Computed values

DySbTe3 in P2/m, No. 10 / rev-vdW-DF2 (remark: 4f moments left out) / net magnetic moment μ: 0.0 Bohr magnetons per atom
HgZn16Be15Te32(112) surface in I-4m2, No. 119 / r2SCAN / surface energy: 0.7 J/m^2
SrAg2Sn2 in I4/mmm, No. 139 / r2SCAN+rVV10 / cell volume per atom: 25 Å3/atom; vs expt.: volume = 25.58 Å³/atom (diffraction)
Mn3Ga2Al2 in C2/m, (112) surface / r2SCAN (remark: on (112), next to Al and Mn) / E_ads(dissociated H2O, adjacent fragments, r2SCAN): -1.00 eV